Computed values

Crystal & Space group & Functional & Remark & Result & experimental value \\
\hline
Cr$_2$IrN & #160 & r2SCAN & - & Drude plasma frequency 2.64 eV; Fermi velocity v$_F$ (rms) 2.55 ×10⁵ m/s; ρ$_0$ × λ 21.3 ×10⁻¹⁶ Ω m²; ω$_p$,min 1.44 eV; largest principal plasma frequency 3.06 eV; resistivity × MFP along the best axis 16.9 ×10⁻¹⁶ Ω m² & - \\
Pt$_2$TlSn & #59 & r2SCAN & - & V$_{zz}$(Tl) 21.9 ×10²¹ V/m²; η$_Q$(Tl) 0.40; V$_{zz}$(Sn) 8.69 ×10²¹ V/m²; η$_Q$(Sn) 0.19 & - \\
MgTaN2 & I41/amd & r2SCAN & metallic, and in good metals electrons carry most of the heat & K/G 1.37; longitudinal sound velocity 7.38 km s⁻¹; transverse sound velocity 4.49 km s⁻¹; average speed of sound 4.96 km s⁻¹; Debye temperature 682 K; lower limit of lattice thermal conductivity 1.9 W m⁻¹ K⁻¹ & - \\
TbAuIn & #189 & r2SCAN & - & volume 22.8 Å3/atom & volume = 22.49 Å³/atom (diffraction) \\
RbTlIrCl6 & P312 & r2SCAN+rVV10 & - & Ir–Cl nearest-neighbor distance 2.33 Å; Tl–Cl nearest-neighbor distance 2.93 Å; Rb–Cl nearest-neighbor distance 3.22 Å & - \\
LaP5 & P21/m & r2SCAN & - & elastic modulus c$_{11}$ 77.1 GPa; elastic modulus c$_{12}$ 35.6 GPa; elastic modulus c$_{13}$ 37.9 GPa; elastic modulus c$_{22}$ 156 GPa; elastic modulus c$_{23}$ 37.1 GPa; elastic modulus c$_{33}$ 122 GPa & - \\
Hf$_2$Rh$_6$B & #225 & r2SCAN & - & bare intraband plasma frequency ħω_p 4.72 eV; lowest plasmon excitation energy 12.24 eV; fraction of incident sunlight absorbed by an opaque specimen 46 %; light transmittance τ$_v$ of a 10 nm layer 22 %; ⟨ε$_2$^inter⟩ (800–2500 nm) 27 & - \\
InSbS$_2$ & #166 & HSE06 & - & calculated electronic band gap E$_g$ with SOC included 0.00 eV & - \\
Sc$_3$IrO & #167 & r2SCAN & - & total spin magnetization with SOC 0.55 μB per formula unit & - \\
MnCoNi$_2$ & #123 & r2SCAN & - & B$_0$ 174 GPa & - \\
Cd$_2$ZnAsI$_3$ & #6 & r2SCAN+rVV10 & - & As 4p orbital occupancy per atom 4.6; barycentre of the filled part of the As 4p band referenced to the valence band edge E$_v$ -1.71 eV; I 5p orbital occupancy per atom 5.6; barycentre of the filled part of the I 5p band referenced to the valence band edge E$_v$ -2.65 eV & - \\
ScNi$_6$As$_4$ & #187 & r2SCAN & - & average Bader volume of Sc 11.0 Å3; average Bader volume of Ni 11.4 Å3; average Bader volume of As 16.7 Å3 & - \\
Nb$_2$Ru$_3$Pt$_3$ & #47 & r2SCAN & - & Nb–Ru nearest-neighbor distance 2.70 Å; Ru–Pt nearest-neighbor distance 2.73 Å; first-neighbor distance r(Pt–Pt) 2.74 Å & - \\
CdPuO$_2$(TeO$_3$)$_2$ & #12 & r2SCAN+rVV10 & - & hole effective mass along the b axis 4.5 m0; hole effective mass at 31° from [101] 7.7 m0; hole effective mass at 18° from [10−1] 16 m0 & - \\
Sc$_3$Ga$_4$ & #139 & r2SCAN & - & bare intraband plasma frequency ħω_p 4.30 eV; smallest principal Drude plasma energy ħω_p 4.20 eV; lowest plasmon excitation energy 14.21 eV; fraction of incident sunlight absorbed by an opaque specimen 45 %; light transmittance τ$_v$ of a 10 nm layer 30 %; bandwidth of hyperbolic dispersion 0.00 eV & - \\
Sr$_2$MgAg$_3$Al$_4$ & #115 & r2SCAN & - & bare intraband plasma frequency ħω_p 5.47 eV; smallest principal Drude plasma energy ħω_p 4.60 eV; lowest plasmon excitation energy 10.99 eV; plasmonic FOM (−Re ε/Im ε) at 633 nm 1.0; fraction of incident sunlight absorbed by an opaque specimen 30 %; light transmittance τ$_v$ of a 10 nm layer 41 % & - \\